Calculated properties

When Hf3PtSe8 (P-3m1) (-1.6% biaxial strain in the (0001) plane) is calculated with HSE06+D3(BJ), the calculated smallest direct gap is 1.541 eV, the total energy per atom referenced to zero strain is 6.221 meV atom⁻¹ and the average in-plane stress (tensile positive) is -2.804 GPa.
We ran evGW0@r2SCAN on SrCaAuAs (F-43m) and found that its calculated smallest direct gap is 0.820 eV.
We ran HSE06 hybrid DFT on Pb4CdSTe4 (R-3m) (uniaxial strain ∥ [1-100]: +2%) and found that its calculated smallest direct gap is 1.072 eV, its total energy per atom referenced to zero strain is 1.568 meV atom⁻¹ and its axial stress under uniaxial loading (tensile positive) is 0.760 GPa.
We ran HSE06 hybrid DFT on KNa2CuO2 (I4mm) and found that its calculated smallest direct gap is 3.724 eV.
We ran r2SCANh on delafossite CuInO2 and found that its calculated smallest direct gap is 2.153 eV.
Measurements on InSb (F-43m) find a band gap of 0.17 eV (zinc blende, 300 K, FTIR transmittance). When InSb is calculated with HSE06 hybrid DFT, the calculated smallest direct gap is 0.301 eV.
We ran DD-RSH-CAM on AuPbAsO4 (P-1) and found that its calculated smallest direct gap is 4.337 eV.
When GaVO4 (Cmcm) is calculated with HSE06 hybrid DFT, the calculated smallest direct gap is 4.985 eV, the directional harmonic mean hole mass ⟨1/mh*⟩⁻¹ is 1.731 m_0, the arithmetic mean of the Voigt and Reuss shear moduli is 63.54 GPa, the Young's modulus (Voigt–Reuss–Hill average) is 160.4 GPa, the Poisson's ratio (Hill) is 0.262 and the longitudinal wave velocity of the polycrystalline aggregate is 6.665 km/s.
We ran HSE06 hybrid DFT on K4H2ClBr (P2/m) (-1.5% biaxial strain parallel to (001)) and found that its calculated smallest direct gap is 4.750 eV, its total energy per atom referenced to zero strain is 1.099 meV atom⁻¹ and its average in-plane stress (tensile positive) is -0.414 GPa.
We ran AM05 on ordered Hg0.25Mg0.75Te (Amm2) (uniaxial strain ∥ [001]: +2%) and found that its calculated smallest direct gap is 0.861 eV.
When Hf4Au4InGa3 (P-43m) (at 3 GPa) is calculated with DD-r2SCANH, the calculated smallest direct gap is 0.854 eV.
We ran HSE06 hybrid DFT on Ga2Al5As2Sb5 (R3m) (+1.2% uniaxial strain along [0001]) and found that its calculated smallest direct gap is 0.960 eV, its total energy per atom referenced to zero strain is 1.340 meV atom⁻¹ and its axial stress under uniaxial loading (tensile positive) is 1.310 GPa.